hybrid DFT (HSE06) run on arsenopyrite-type RhP2 in P21/c finished: computed band gap = 0.82 eV; vs observed: band gap = 1.0 eV (298 K, one-figure value compiled from Landolt-Börnstein)
DFT (r2SCAN) run on rhombohedral Hg2BiHoO6 in No. 148 (remark: 4f moments left out) finished: net moment = 0.00 μB/atom
r2SCAN with spin-orbit coupling run on Bi2Te3 in R3m finished: spin splitting at the valence edge in r2SCAN = 41 meV, spin splitting at the conduction edge in r2SCAN = 0.000 meV, Rashba coefficient of the conduction edge in r2SCAN = 0.03 eV Å, valley splitting of the valence edge in r2SCAN = 0.000 meV
DD-RSH-CAM with spin-orbit coupling run on orthorhombic Ag5AsS4Cl2 in No. 38 finished: computed excess of the least direct gap over the band gap by DD-RSH-CAM = 0.10 eV
DFT (r2SCAN) run on tetragonal beryllium hydride in No. 122, (101) surface finished: surface energy = 0.30 J/m2
hybrid DFT (HSE06) run on hexagonal In2CaP2 in No. 194 finished: computed band gap = 1.15 eV
DFT (r2SCAN) run on tetragonal Ta3Pb2KO10 in No. 123 (remark: or more) finished: electron mass in the heaviest direction = 50 mₑ, hole mass in the heaviest direction = 50 mₑ
r2SCAN+rVV10 run on Ba2HfSe2S2 in I4/mmm finished: net moment = 0.00 μB/atom
DFT (r2SCAN) run on pyrochlore bismuth iridate finished: width of the hyperbolic range of photon energy = 0.00 eV, least plasma energy over polarisations = 2.72 eV, plasmonic quality −ε1/ε2 at 633 nm = 0.00, contrast of the reflectance between polarisations at 633 nm = 0 points, ratio of the second-greatest to the greatest of the three principal plasma energies = 1, mean ε2 of the transitions between bands from 800 to 2500 nm = 7.6
DFT (r2SCAN) run on trigonal cadmium iodate in No. 143 finished: density = 5.34 g/cm³, cohesive energy = 2.87 eV/atom; vs observed: Cd(IO3)2 (phase not stated): density = 6.43 g/cm³ (298 K)
DFT (r2SCAN) run on rhombohedral BaSbO3 in No. 148 finished: static permittivity = 50.0
DFT (r2SCAN) run on rhombohedral CaGeB2O6 in No. 148 finished: density = 3.82 g/cm³, energy above competing phases = 1 meV/atom, cohesive energy = 6.14 eV/atom
DFT (r2SCAN) run on orthorhombic Ga3Ca4Te in No. 63 finished: density = 3.67 g/cm³, energy above competing phases = 31 meV/atom, cohesive energy = 3.24 eV/atom, states at Fermi level = 0.55 per eV per atom
a calculation of effective masses (r2SCAN on HSE06+D3's structure, without spin-orbit coupling) run on rhombohedral HfSeS in No. 160 finished: hole mass in the lightest direction = 0.33 mₑ, hole mass in the heaviest direction = 1.61 mₑ, holes' distance to the next band at their edge = 0.00 eV, electrons' least distance to the next band, among the states near their edge = 2.94 eV, holes' least distance to the next band, among the states near their edge = 0.00 eV
DFT (r2SCAN) run on antiperovskite AlSc3N finished: volume = 17.1 Å³/atom
DFT (r2SCAN) run on orthorhombic Pb3Sb in No. 63 finished: volume = 31.1 Å³/atom
DFT (r2SCAN) run on tetragonal CdNa2SiO4 in No. 121 finished: net moment = 0.00 μB/atom
DFT (r2SCAN) run on cubic InCdMgLi in No. 216 finished: net moment = 0.00 μB/atom
r2SCAN, of the electrons alone, at long wavelengths run on LiAl(CN2)2 in Pbcn finished: refractive index = 1.864, birefringence = 0.527
DFT (r2SCAN) run on orthorhombic Zr3N2 in No. 70 finished: density = 6.85 g/cm³, energy above competing phases = 8 meV/atom, cohesive energy = 6.93 eV/atom, states at Fermi level = 0.37 per eV per atom
r2SCAN+rVV10 run on PbSn2SeI4 in I4/mcm finished: volume = 33.0 Å³/atom
DFT (r2SCAN) run on NaSnP in R3m finished: static permittivity = 13.2
r2SCAN, for the best-conducting or the mean polarisation run on cubic Al2Li in No. 227 finished: energy of the lowest plasmon for the best-conducting or the mean polarisation = 13.59 eV
a calculation of effective masses (r2SCAN on HSE06's structure, without spin-orbit coupling) run on NaSbO2 in C2/c finished: distance from the holes' edge to the other spin's = 0.00 eV
DFT (r2SCAN) run on Cr3Si-type PtNb3, wavelength: 633, thickness: 10 finished: least plasma energy over polarisations = 2.81 eV, reflectance at 633 nm = 64 %, plasmonic quality −ε1/ε2 at 633 nm = 0.13, lightness L* = 85, redness a* = -3, yellowness b* = -1
DFT (r2SCAN) run on trigonal lead(II) sulfate in No. 154 finished: energy above competing phases = 25 meV/atom
hybrid DFT (HSE06) run on monoclinic barium tellurite in No. 11 finished: volume = 18.9 Å³/atom; vs observed: volume = 18.76 Å³/atom (diffraction)
DFT (r2SCAN) run on hexagonal W4Rb2O13 in No. 168, spin-restricted finished: density = 6.57 g/cm³, cohesive energy = 6.07 eV/atom
DFT (r2SCAN) run on orthorhombic Hf2SiO6 in No. 44 finished: static permittivity = 16.0
r2SCAN+rVV10 run on rhombohedral PbLi2Cl6 in No. 146 finished: energy of formation = -1.43 eV/atom
DFT-PBEsol run on monoclinic bismuth tantalate in No. 15 finished: computed band gap = 3.04 eV; vs observed: BiTaO4 (P-1): band gap = 2.77 eV (powder, UV-visible diffuse reflectance)
r2SCAN+rVV10, from the optical spectrum run on orthorhombic W2PbO2Cl6 in No. 71 finished: plasma energy of the free electrons = 2.87 eV